Calculations on ZnGeBr6 (R3) with PET-MAD-S 1.6+D3(BJ) (machine-learned potential) yield a lowest zone-centre optic mode frequency (negative when imaginary) of 63.43 cm⁻¹.
Calculations on Sb substituting for Te in a sheet of InTeI (12.5% Sb) with PBE yield a z_max − z_min of the atomic positions of 5.430 Å, a mean dopant–neighbour distance over the 3 closest atoms of 2.855 Å and a relative change in area per atom of 0.409 %.
Measurements on SiO2 (amorphous) find an electron affinity of 0.9 eV (300 K, approximate). With PBE+D3(BJ), we obtain for the (0001) surface of α-quartz SiO2 (P3221) (10.9 Å film) an electron affinity of 4.5 eV.
With LDA, we obtain for a (11-20)-oriented BaTlSiH surface (P3m1) (9.0 Å thick film) (remark: doubtful: it includes the strain energy of another functional's geometry) a surface energy of 0.8 J/m^2.
With GFN1-xTB (tight binding), we obtain for Ge3Si2C (Cm) an average DOS within approximately ±0.4 eV of the Fermi level of 0.118 states/eV per atom.
With PET-OMat-S (machine-learned potential), we obtain for a (010) slab of tin silicide SnSi5 (Imm2) (17.8 Å thick hydrogen-passivated film) a surface energy referenced to the bulk and molecular H2 of 0.092 J/m^2.
Calculations on a (110)-oriented MoGeSi surface (I4mm) (4.6 Å thick film) with r²SCAN yield a vacuum work function of 4.2 eV.
With MACE-MPA-0+D3(BJ) (machine-learned potential), we obtain for the hafnium tin oxide HfSnO4 (I41/amd) a V/N of 13 Å3/atom.
Calculations on a sheet of HfTe2 (P-3m1) (2 layers) with r²SCAN yield an average DOS within approximately ±0.2 eV of the Fermi level of 0.220 states/eV per atom.
Experimentally, MgSiAs2 (I-42d) has a band gap of 1.83 eV. Calculations on MgSiAs2 (Pna21) with GLLB-SC yield a calculated E_g (direct) of 2.668 eV.
Calculations on Ru2Sb2TeS (P21) with PBE yield a bulk modulus of 117 GPa.
Calculations on a neutral Cu-on-Ge antisite in CuInGeS4 (I-4) (35-atom cell) with PBE (remark: doubtful) yield a total spin magnetic moment of the cell of 0.471 μB and a largest atomic spin magnetic moment of 0.087 μB.
Measurements on CdTeMoO6 (P-421m) find a volume of 14.05 Å³/atom (diffraction). Calculations on CdTeMoO6 (P-421m) with r²SCAN+D3(BJ) yield a V/N of 14 Å3/atom.
Calculations on a film with its surfaces parallel to the (110) planes of cobalt nickel silicide CoNiSi2 (~9 Å slab cut parallel to the {110} planes of the tetragonal parent structure) with PBEsol yield an average DOS within approximately ±0.2 eV of the Fermi level of 0.571 states/eV per atom.
Calculations on a 2D sheet of Hf3S5Se (Cm) (2-layer stack) with PBE+D3(BJ) (remark: doubtful) yield a conduction-band effective mass of 0.42 m0.
Calculations on C14 SrMg2 (P63/mmc) with PBEsol yield an average DOS within approximately ±0.4 eV of the Fermi level of 0.777 states/eV per atom.